{"compound": "LaZn₂", "space_group": "P6/mmm, no. 191", "system": "under an applied pressure of 4 GPa", "method": "DFT (PBEsol)", "lattice constant a [Å]": 4.556, "cell parameter along the c axis [Å]": 3.365, "theoretical density [g/cm^3]": 7.401, "mean nearest-neighbour distance [Å]": 2.795, "shortest Zn–neighbor distance in the first coordination shell [Å]": 2.631, "maximum first-shell bond length around zinc [Å]": 2.631}
{"compound": "InGa₃As₄", "space_group": "P3m1, no. 156", "method": "PET-OMat-S (machine-learned potential)", "G_VRH [GPa]": 32.26, "modulus of elasticity (Hill average) [GPa]": 81.15, "elastic stiffness constant C11 [GPa]": 101.1, "elastic stiffness constant C12 [GPa]": 39.30, "elastic stiffness constant C13 [GPa]": 25.10, "elastic stiffness constant C33 [GPa]": 121.1}
{"compound": "PtHf₄C₄Sn", "space_group": "P3m1, no. 156", "method": "r2SCAN meta-GGA", "mean atomic volume [A^3/atom]": 17.4}
{"compound": "CdHgSSe", "space_group": "P3m1, no. 156", "method": "MACE-MPA-0 (machine-learned potential)", "formation energy per atom [eV atom⁻¹]": -0.41}
{"compound": "HfTiVN₃", "space_group": "P3m1, no. 156", "method": "optB86b-vdW", "remark": "doubtful: it includes the strain energy of another functional's geometry", "formation energy per atom [eV atom⁻¹]": -1.67}
{"compound": "V₆SbN₂", "space_group": "P312, no. 149", "method": "PET-OMAD-S (machine-learned potential)", "mean atomic volume [A^3/atom]": 13.0}
{"compound": "Co3Pd", "space_group": "Imm2", "system": "no spin", "method": "DFT (PBEsol)", "remark": "doubtful: it includes the strain energy of another functional's geometry", "ΔE vs. the FM-initialized calculation [meV per Co atom]": 374.5}
{"compound": "Ba2SnTiO6", "space_group": "Pmm2", "method": "DFT (PBE)", "lattice constant a [Å]": 4.110, "unit-cell edge length b [Å]": 8.165, "cell parameter along the c axis [Å]": 4.195, "theoretical density [g/cm^3]": 6.336, "mean nearest-neighbour distance [Å]": 2.155, "shortest Sn–X distance (X any atom) [Å]": 2.055}
{"compound": "LiCrS2", "space_group": "P-3m1", "method": "DFT-LDA", "theoretical density [g/cm^3]": 3.473, "mean nearest-neighbour distance [Å]": 2.408, "lattice constant a [Å]": 3.420, "cell parameter along the c axis [Å]": 5.810, "average of the 6 shortest interatomic distances from the Cr site [Å]": 2.362, "experiment": "density 3.26 g/cm³ (ordered NiAs type, X-ray density, X-ray diffraction), a = 3.464, c = 6.037 Å (filled CdI2 type, 293 K)"}
{"compound": "In₃PAsSb", "space_group": "Cm, no. 8", "system": "uniaxial strain ε = -1.5% along [100]", "method": "r2SCAN meta-GGA", "maximum first-shell bond length around phosphorus [Å]": 2.601, "mean transverse strain ε_trans [%]": 0.364}
{"compound": "K₄NaCl₅", "space_group": "Immm, no. 71", "system": "under an applied pressure of 4 GPa", "method": "DFT (PBE)", "calculated lowest direct bandgap [eV]": 5.476}
{"compound": "CdZnO₂", "space_group": "R3m, no. 160", "method": "PET-OMat-S (machine-learned potential)", "lowest zone-centre optic mode frequency (negative when imaginary) [cm⁻¹]": 66.04}
{"compound": "rock-salt scandium monosulfide", "method": "SCAN", "formation energy per atom [eV atom⁻¹]": -2.16, "experiment": "formation enthalpy -413 kJ/mol, or -2.14 eV/atom (powder, 298 K, mass-loss Knudsen effusion)"}
{"compound": "SnGe", "space_group": "Pmna, no. 53", "system": "under biaxial strain of +0.5% in the (001) plane", "method": "DFT-LDA", "density of states within about 0.2 eV of the Fermi energy [states/eV per atom]": 0.110}
{"compound": "Ge₃Si₈C₃", "space_group": "Cm, no. 8", "method": "DFT (PBE)", "lattice constant a [Å]": 15.80, "unit-cell edge length b [Å]": 3.607, "cell parameter along the c axis [Å]": 8.875, "theoretical density [g/cm^3]": 3.422, "mean nearest-neighbour distance [Å]": 2.094, "conventional-cell β [deg]": 113.3}
{"compound": "Ga4AlAs5", "space_group": "Imm2", "system": "-0.75% uniaxial strain along [100]", "method": "DFT (PBEsol)", "harmonic mean of the directional hole effective masses [m₀]": 0.100, "strain energy [meV/atom]": 0.453, "stress along the uniaxial loading direction (positive for tension) [GPa]": -0.832}